Calculated properties

| Compound | Space group | Case | Method | Volume [Å³ per atom] | measured |
|---|---|---|---|---|---|
| Ga4PN2Sb | P-4m2 | - | PBEsol | 17.1 | - |
| Cd2Sn2As2BiSb | C2 | at 1 GPa | r2SCAN | 31.5 | - |
| L10 MnPd | P4/mmm | +2% uniaxial strain along [001] | rSCAN | 14.9 | unstrained MnPd (P4/mmm): volume = 14.84 Å³/atom (diffraction) |
| Na2PdH4 | I4/mmm | - | SevenNet-l3i5 (machine-learned potential) | 13.5 | - |
| TaN | I4_1md, no. 109 | (001) biaxial strain, ε = +0.8% | PBEsol | 10.8 | unstrained TaN (P6/mmm): volume = 11.31 Å³/atom (diffraction) |
| Ba3Mg2Cu2As4 | P-3m1 | - | PET-OMat-S (machine-learned potential) | 26.5 | - |
| Ga3P2Sb | I-4m2 | +0.8% biaxial strain in the (001) plane | PET-OMat-S (machine-learned potential) | 23.9 | - |
| Zr2HfC3 | P3m1, no. 156 | - | MACE-MPA-0 (machine-learned potential) | 16.2 | - |